Computed values

## Al1 Ga1 N1 P1 (space group R3m, no. 160)
DFT-PBE results
volume: 15.9 Å³/atom

## Cu1 Ni1 Rh2 (space group Cm, no. 8), uniaxially strained by +1.5% along [100]
AM05 results
density of states within about 0.2 eV of the Fermi level: 1.491 states/eV per atom
mean Fermi velocity: 2.068 10⁵ m/s

## S1 Se5 (space group P1, no. 1), +2% [001] uniaxial strain, lateral dimensions fixed
r2SCAN+D3(BJ) results
mean distance to the nearest neighbour: 2.307 Å
shortest distance from S to its first shell of neighbours: 2.232 Å
longest distance from S to its first shell of neighbours: 2.238 Å

## Cd5ZnO6 (space group P-3m1)
DFT-PBEsol results
density: 8.031 g/cm³
mean distance to the nearest neighbour: 2.305 Å
lattice constant a: 3.271 Å
lattice constant c: 16.14 Å
mean distance from the Cd site to its 6 nearest neighbours: 2.345 Å

## Hg1 Sb2 Si1 (space group R3m, no. 160)
PET-OMAD-S (machine-learned potential) results
remark: doubtful: it includes the strain energy of another functional's geometry
energy of formation: 0.30 eV/atom

## TaCo2Al (space group P4/mmm), spins ferromagnetic
DFT-r2SCAN results
density of states within about 0.4 eV of the Fermi level: 0.350 states/eV per atom
spin polarisation near the Fermi level: 87.59 %
largest spin moment on one atom: 1.180 μB
measured: TaCo2Al (Fm-3m): ordered moment = 0.75 μB (for Co)

## Nb2Mo3Co3 (space group Amm2)
DFT-PBE results
energy of formation: 0.17 eV/atom

## B2 Mn1 (space group P6/mmm, no. 191)
MACE-MPA-0 (machine-learned potential) results
remark: not the ground state
lowest optical phonon at the zone centre (negative if imaginary): 384.0 cm⁻¹

## Mo1 Ni2 Sn1 (space group Fm-3m, no. 225), +1.5% (001) biaxial strain, out-of-plane dimension fixed
DFT-PBE results
net moment: 0.33 μB/atom

## Pb1 S1 Te1 Zn1 (space group R3m, no. 160)
MACE-MPA-0 (machine-learned potential) results
volume: 30.8 Å³/atom

## Al2 S1 Se1 (space group P3m1, no. 156), +1.5% (0001) biaxial strain
r2SCAN+D3(BJ) results
volume: 23.7 Å³/atom

## Au1 Pd1 Ti2 (space group Pmm2, no. 25)
DFT-PBEsol results
longest distance from Pd to its first shell of neighbours: 2.915 Å

## Ba1 Hf1 O6 Sr1 Ti1 (space group Cm, no. 8), uniaxially strained by -1% along [001]
DFT-r2SCAN results
mean electron mass: 0.70 m_e

## Cu1 S2 Sb1 (space group R3m, no. 160), P = 8 GPa
DFT-r2SCAN results
lattice constant a: 3.475 Å
lattice constant c: 22.23 Å
density: 5.345 g/cm³
mean distance to the nearest neighbour: 2.284 Å
shortest distance from Sb to its first shell of neighbours: 2.657 Å
longest distance from Sb to its first shell of neighbours: 2.714 Å
measured: Cu1 S2 Sb1 (orthorhombic, Pnma) at ambient pressure: density = 4.98 g/cm³

## β-Si3N4 (space group P63/m), +2% uniaxial strain along [0001], other dimensions held
DFT (LDA) results
computed band gap: 3.67 eV
measured: unstrained Si3N4 (amorphous): band gap = 5.0 eV (approximate value)

## Co2 W1 (space group P-3m1, no. 164)
DFT-PBEsol results
density: 13.47 g/cm³
mean distance to the nearest neighbour: 2.495 Å
lattice constant a: 2.636 Å
lattice constant c: 6.183 Å
mean distance from the W site to its 12 nearest neighbours: 2.633 Å

## Al2 Mg1 O6 Sn1 (space group P-3m1, no. 164), -1% (0001) biaxial strain
vdW-DF2 results
energy relative to the unstrained cell: 2.196 meV/atom
mean in-plane stress, positive in tension: -2.986 GPa

## MgCdS2 (space group R-3m)
PBE+D4 results
volume: 18.7 Å³/atom

## Rb3NbO8 (space group I-42m), -1.5% biaxial strain in the (100) plane
DFT-r2SCAN results
volume: 16.4 Å³/atom

## Fe1 Li1 O4 P1 (space group Pnma, no. 62), -0.8% (100) biaxial strain
PET-OMat-S (machine-learned potential) results
remark: not the ground state
energy relative to the unstrained cell: 0.684 meV/atom
mean in-plane stress, positive in tension: -1.296 GPa

## Sr2TiRuO6 (space group P4/mmm)
DFT-r2SCAN results
remark: doubtful
volume: 12.0 Å³/atom

## Co7 Ru1 (space group Amm2, no. 38), uniaxially strained by -1% along [010]
SevenNet-l3i5 (machine-learned potential) results
volume: 11.3 Å³/atom

## Cd2 S3 Se1 Zn2 (space group P3m1, no. 156)
DFT-r2SCAN results
hole mass (harmonic mean over directions): 0.445 m_e

## Dy1 Ge1 Ni2 (space group Pnma, no. 62)
DFT-PBE results
volume: 15.9 Å³/atom

## Hg2ZnS3 (space group I-4m2)
Stillinger-Weber (force field) results
remark: without LO-TO splitting
top optical phonon: 435 cm-1

## Al1 Ga4 In1 Sb6 (space group Cm, no. 8)
r2SCAN+rVV10 results
remark: doubtful: it includes the strain energy of another functional's geometry
energy of formation: -0.19 eV/atom

## BaSrAl2As2 (space group Pm)
DFT-PBE results
volume: 28.5 Å³/atom

## Ca1 O6 Sn1 Sr1 Ti1 (space group P4mm, no. 99)
DFT-HSE06 results
computed band gap: 3.24 eV

## LaYTi2Se6 (space group Fm-3m)
DFT-PBE results
density of states within about 0.2 eV of the Fermi level: 0.519 states/eV per atom

## Mo1 S1 Se1, nanosheet, uniaxial strain of +0.8% in the sheet plane, transverse to the shortest primitive vector
DFT (LDA) results
remark: doubtful
ionization energy: 6.25 eV

## WMo3S8 (space group P-6m2), -0.75% uniaxial strain along [11-20]
PBE+D3(BJ) results
volume: 17.2 Å³/atom

## Ag1 Hg1 P1 S3 (space group Cc, no. 9)
DFT (LDA) results
volume: 20.2 Å³/atom